According to DFT-HSE06, Pt2NiCo (P-6m2) has a net magnetic moment μ of 1.0 μB per atom.
According to DFT-r2SCAN, Cu4BaAs2 (R-3m) (biaxially strained by +1.6% in the (0001) plane) has a unit-cell edge length a of 4.258 Å, a c of 24.49 Å, a calculated density of 7.014 g/cm3, an average nearest-neighbor distance ⟨d_NN⟩ of 2.573 Å, a minimum first-shell distance around Cu of 2.421 Å and a longest Cu–X distance (X = first-shell neighbor) of 3.119 Å. As measured, unstrained Cu4BaAs2 (R-3m) has a = 4.234, c = 24.475 Å (diffraction).
At the r2SCAN+D3(BJ) level, CH6BF4N3 (R3m) (under 6 GPa) shows a computed minimum direct band gap of 6.206 eV. When CH6BF4N3 (R3m) at ambient pressure is measured, the optical gap is 6.42 eV (UV transmission cut-off edge).
According to AM05, NiPdF6 (R-3) (moments aligned in the same direction) has a max. atomic spin moment m_s of 1.524 μB.
At the DFT-PBEsol level, CsKPb2As2 (P3m1) shows a stiffness matrix element C13 of 14.35 GPa, a stiffness matrix element C33 of 31.17 GPa, a stiffness matrix element C44 of 13.56 GPa, an isotropic Poisson ratio (VRH) of 0.264, a polycrystalline longitudinal sound velocity of 2.606 km/s and a transverse sound velocity v_t of the polycrystalline aggregate of 1.475 km/s.
According to M06-SX, Ni2In (Fd-3m) (remark: doubtful: it includes the strain energy of another functional's geometry) has a total energy with respect to the P63/mmc structure of 96.58 meV/atom.
According to DFT (LDA), Kr (P63/mmc) has an E − E_fcc of -0.01 meV/atom.
At the HSE06+D3(BJ) level, C8H20Cl4Se2Sn (P21/c) (under 2 GPa) (remark: doubtful) shows a m_h* (harmonic average over directions) of 2.567 mₑ.
According to DFT-PBEsol, Cu4MnS5 (I-4) (biaxially strained by -1% in the (001) plane) has a unit-cell edge length a of 8.035 Å, a c of 5.213 Å, a calculated density of 4.632 g/cm3, an average nearest-neighbor distance ⟨d_NN⟩ of 2.168 Å, a minimum first-shell distance around S of 2.122 Å and a longest S–X distance (X = first-shell neighbor) of 2.264 Å.
According to MACE-MPA-0 (machine-learned potential), CuEu2H6 (P-3m1) has a bulk modulus K of 63 GPa.
At the DFT-r2SCAN level, V2CaSe4 (Pnma) shows a calculated density of 5.116 g/cm3, an average nearest-neighbor distance ⟨d_NN⟩ of 2.611 Å, a unit-cell edge length a of 11.74 Å, a lattice parameter b of 3.732 Å, a c of 13.56 Å and a mean bond length between the Se site and its 3 nearest neighbours of 2.577 Å.
According to DFT-HSE06, Al3Se2 (R-3m) has a volume of 20 Å3/atom.
According to SevenNet-l3i5 (machine-learned potential), V6CrRu (Cmmm) (remark: without LO-TO splitting) has a highest-frequency Γ mode without LO–TO splitting of 280 cm⁻¹.
At the DFT-PBEsol level, HgLiSeH (R-3m) shows an electron effective mass of 0.12 mₑ.
At the DFT-HSE06 level, 2H-ScCuO2 (P63/mmc) (+3.6% shear strain between [1-100] and [11-20]) shows a computed minimum direct band gap of 3.790 eV, an E_strained − E_unstrained of 4.058 meV/atom and a stress in shear of 2.798 GPa. Experiment gives unstrained ScCuO2 (3-layer polytype, R-3m) an optical gap of 3.88 eV (powder, UV-vis absorption spectra).
According to TM, Ta7Mo (I4/mmm) (+0.5% biaxial strain in the (001) plane) has a computed band gap E_g of 0.0 eV.